crystal  space group  method  remark  ΔHf [eV atom⁻¹]  lab value
TiCrPd4  #12  DFT (PBEsol)  not the ground state  -0.34  -
MnCu2NiTe4  P-42m  DFT (PBEsol)  -  -0.08  -
K2CuCoH6  P-3m1  MACE-MPA-0 (machine-learned potential)  -  -0.25  -
Ti5NbCo6  #71  BLYP  -  -0.36  -
lacunar spinel Nb4GaS8  -  TM  -  -1.14  -
Cu3Se2  #155  SevenNet-l3i5 (machine-learned potential)  -  -0.13  Cu3Se2 (P-421m): formation enthalpy -94.6 kJ/mol (powder, 298.15 K, EMF)
Ga5AlN2P4  #156  hybrid DFT (HSE06)  doubtful: it includes the strain energy of another functional's geometry  -0.33  -
LaNiAl  #189  vdW-DF2  -  -0.60  -